Calculated properties

As measured, Co (cubic close-packed (fcc), nanocrystalline, Fm-3m) has an ordered moment of 1.8 μB (film, 21.6 nm, for Co, 300 K, SQUID magnetometry). fcc cobalt (+1% uniaxial strain along [111]) was studied in WC, where its density of states within about 0.2 eV of the Fermi level equals 1.125 states/eV per atom, its mean Fermi velocity equals 3.858 10⁵ m/s, its spin polarisation near the Fermi level equals -73.46 %, its largest spin moment on one atom equals 1.734 μB, its energy relative to the unstrained cell equals 1.164 meV/atom and its uniaxial stress, positive in tension equals 4.064 GPa.
cubic AlSn$_3$N [Pm$\bar{3}$m] was studied in LAK, where its density of states within about 0.2 eV of the Fermi level equals 0.475 states/eV per atom.
Within SCAN, orthorhombic SnZnTa$_2$ [Pmmm] is found to have a density of states within about 0.2 eV of the Fermi level of 0.469 states/eV per atom.
Within r2SCAN+rVV10, tetragonal copper aluminum oxide [P4/mmm] is found to have a density of states within about 0.2 eV of the Fermi level of 0.197 states/eV per atom and a mean Fermi velocity of 1.780 10⁵ m/s.
Within DFT-PBEsol, SrLaCuO4 [I4mm] is found to have a density of states within about 0.2 eV of the Fermi level of 0.261 states/eV per atom.
rhombohedral AlCoAg [R3m] was studied in DFT-PBEsol, where its density of states within about 0.2 eV of the Fermi level equals 0.736 states/eV per atom, its mean Fermi velocity equals 3.174 10⁵ m/s, its spin polarisation near the Fermi level equals -40.11 % and its largest spin moment on one atom equals 0.984 μB.
trigonal ReTiSSe$_3$ [P3m1] (on the lattice of NbReSSe3) was studied in DFT (r2SCAN), where its density of states within about 0.2 eV of the Fermi level equals 0.471 states/eV per atom, its spin polarisation near the Fermi level equals 48.32 % and its largest spin moment on one atom equals 0.568 μB.
Within PW91, Heusler LiPd2Ge [Fm-3m] is found to have a density of states within about 0.2 eV of the Fermi level of 0.455 states/eV per atom and a mean Fermi velocity of 7.089 10⁵ m/s.
Within DFT-PBEsol, orthorhombic SnAlCu$_6$ [Pmm2] is found to have a density of states within about 0.2 eV of the Fermi level of 0.278 states/eV per atom.
Within DFT-PBEsol, hexagonal palladium silicide [P6$_3$/mmc] (on the lattice of Ni2Si) is found to have a density of states within about 0.2 eV of the Fermi level of 0.323 states/eV per atom.
trigonal Ag$_2$LiH$_6$ [P321] (-3% biaxial strain in the (10-10) plane) was studied in DFT (LDA), where its density of states within about 0.2 eV of the Fermi level equals 0.112 states/eV per atom, its energy relative to the unstrained cell equals 4.795 meV/atom and its mean in-plane stress, positive in tension equals -3.142 GPa.
rhombohedral CoAl [R$\bar{3}$m] was studied in DFT (r2SCAN), where its density of states within about 0.2 eV of the Fermi level equals 0.779 states/eV per atom, its mean Fermi velocity equals 3.296 10⁵ m/s, its spin polarisation near the Fermi level equals -63.49 % and its largest spin moment on one atom equals 1.128 μB.